Ba3TeO6 in Fm-3m, #225 was studied in AFQMC on the volume (with the RPA's size correction and r²SCAN's curve), where its AFQMC equilibrium volume equals 17.08 Å^3/atom and its auxiliary-field QMC bulk modulus B equals 105 GPa.

Within AFQMC on the volume (with the RPA's size correction and r²SCAN+rVV10's curve), K2AlF5 in P4/mmm is found to have an AFQMC equilibrium volume of 16.02 Å^3/atom and an auxiliary-field QMC bulk modulus B of 29 GPa. In the lab, it shows a volume of 16.45 Å³/atom (diffraction).

post-perovskite NaMgF3 was studied in AFQMC on the volume (with the RPA's size correction and r²SCAN's curve), where its AFQMC equilibrium volume equals 10.96 Å^3/atom and its auxiliary-field QMC bulk modulus B equals 67 GPa. As measured, it has a bulk modulus of 54 GPa (powder, high-pressure XRD equation of state extrapolated to zero pressure). As measured, NaMgF3 (Pnma) has a volume of 11.17 Å³/atom (125 K, diffraction).

Sr2AlSbO6 in Fm-3m was studied in AFQMC on the volume (with the RPA's size correction and r²SCAN's curve), where its AFQMC equilibrium volume equals 11.71 Å^3/atom and its auxiliary-field QMC bulk modulus B equals 179 GPa.

Within AFQMC on the volume (with the RPA's size correction and r²SCAN's curve), B6O in R-3m, #166 is found to have an AFQMC equilibrium volume of 7.30 Å^3/atom and an auxiliary-field QMC bulk modulus B of 233 GPa. When B6O (R-3m) is measured, the volume is 7.34 Å³/atom (diffraction) and the bulk modulus is 228 GPa.

Within AFQMC on the volume (with the RPA's size correction and r²SCAN's curve), SiB4CO6 in F-43m is found to have an AFQMC equilibrium volume of 7.41 Å^3/atom and an auxiliary-field QMC bulk modulus B of 297 GPa.

Ba3SrO4 in Pm-3m, #221 was studied in AFQMC on the volume (with the RPA's size correction and r²SCAN's curve), where its AFQMC equilibrium volume equals 20.28 Å^3/atom and its auxiliary-field QMC bulk modulus B equals 80 GPa.

Within AFQMC on the volume (with the RPA's size correction and r²SCAN+rVV10's curve), RbAlF4 in P4/mmm, #123 is found to have an AFQMC equilibrium volume of 14.04 Å^3/atom and an auxiliary-field QMC bulk modulus B of 63 GPa. In the lab, it shows a volume of 14.07 Å³/atom (diffraction).